Computed values

[PBEsol] Ba2 Ge1 O6 Pb1 (space group P2₁): mean Pb-site bond distance (CN = 5) = 2.157 Å
[HSE06] As4 Ca1 Mg5 (space group P3̄m1), (101̄0) biaxial strain, ε = -1.5% (remark: without LO-TO splitting): highest optical phonon frequency at Γ = 295 cm⁻¹
[PET-MAD-S 1.6 (machine-learned potential)] Cu2 Hf1 P2 (space group P3̄m1), under 8 GPa pressure (remark: without LO-TO splitting): highest optical phonon frequency at Γ = 395 cm⁻¹
[r2SCAN] Au1 Ca2 P2 Pt1 (space group Amm2): average DOS within approximately ±0.4 eV of the Fermi level = 0.268 states/eV per atom, largest normal-mode wavenumber at the simulation cell's Brillouin-zone center = 365.7 cm⁻¹
[PBEsol] N1 Ti1 (space group P6̄2m), lattice parameters set to TiO values (remark: without LO-TO splitting): highest optical phonon frequency at Γ = 755 cm⁻¹
[PBEsol] ordered Cd₀.₂Mg₀.₈S₀.₈Se₀.₂ (space group I4̄m2), (110) biaxial strain, ε = -4.5%: atomic volume = 22.9 A^3/atom
[PBEsol] Hf1 N3 Nb1 Zr1 (space group P3m1), (0001) biaxial strain, ε = -0.75%: minimum optical phonon frequency ω_min at the Γ point (imaginary modes negative) = 125.6 cm⁻¹
[r2SCAN] VGeSb (space group I4mm): minimum optical phonon frequency ω_min at the Γ point (imaginary modes negative) = 141.5 cm⁻¹
[r²SCAN+D3(BJ)] Ca2 Cl1 H3 (space group P3̄m1): average high-frequency dielectric constant = 4.248, n∞ (orientational average) = 2.061, birefringence (ne − no) = -0.165
[r2SCAN] Sc2TaC2 (space group C2/c): E_f = -0.78 eV/atom
[rev-vdW-DF2] BaMgZnSe3 (space group Cmcm): mh* (harmonic average over directions) = 0.447 m_0
[HSE06] Cl5 F1 Fr2 Ga1 Na1 (space group I4mm), applied [110]–[001] shear of +1.8%: calculated minimum direct band gap = 4.458 eV
[GW (G0W0 from r²SCAN)] Bi3 Cs2 K2 Mg4 Sb1 (space group I4mm): calculated minimum direct band gap = 1.403 eV
[DD-r²SCANH] Ga2 Mn1 S4 (space group I4̄), (001) biaxial strain, ε = +1.5%: magnetic moment per atom = 0.71 μ_B/atom
[r²SCAN+D3(BJ)-ATM] LiIrS2 (space group P-3m1): calculated E_gap = 1.40 eV
[PBEsol] ordered Mg₀.₂₅Cd₀.₂₅Zn₀.₅Te (space group Amm2): minimum optical phonon frequency ω_min at the Γ point (imaginary modes negative) = 34.06 cm⁻¹
[r2SCAN] Nb2PtAl3 (space group P63/mmc): E_f = -0.77 eV/atom
[r2SCAN] ordered Hf₀.₅Ti₀.₅Ta₂ (space group F4̄3m): E_f = 0.20 eV/atom
[PET-OMat-S (machine-learned potential)] Co2 Fe1 Ru1 Sc2 Zr2 (space group I4mm): atomic volume = 16.1 A^3/atom
[OFR2] Au (space group Fm-3m), +1.5% uniaxial strain along [001]: calculated E_gap = 0.00 eV [measured: unstrained Au (Fm-3m): band gap = 0 eV (a metal, no gap)]
[optB88-vdW+SOC] Mn2P (space group P4/nmm), on the lattice of Mn2As: magnetic moment per atom = 1.89 μ_B/atom
[PBEsol on HSE06 bands+SOC] Ag1 Al1 S2 (space group P3m1): mean mobility of electrons over crystal directions at 300 K = 67.23 cm2/V·s, electron mobility (⊥ c, 300 K) = 60.81 cm2/V·s, μn (∥ c, T = 300 K) = 80.05 cm2/V·s
[GW (G0W0 from PBE)] Br6 Ca2 Pb1 (space group C2/m), (001) biaxial strain, ε = -1.2%: calculated minimum direct band gap = 5.069 eV
[PET-MAD-S 1.6 (machine-learned potential)] ordered MgSn₀.₅Ge₀.₅P₂ (space group I4̄): minimum optical phonon frequency ω_min at the Γ point (imaginary modes negative) = 102.4 cm⁻¹, average κL at 300 K = 16.89 W/m·K, lattice thermal conductivity κ⊥ (normal to c) at 300 K = 16.50 W/m·K, c-axis lattice thermal conductivity at 300 K = 17.67 W/m·K, lattice thermal conductivity (κxx + κyy + κzz)/3 at 300 K with one isotope per element = 17.84 W/m·K